Dy4NiCd (F-43m): theory against experiment

### Lattice constant a
| source | value | notes |
|---|---|---|
| GGA-PBE | 13.46 Å | calculated |
| experiment | 13.432 Å | Guinier powder X-ray diffraction |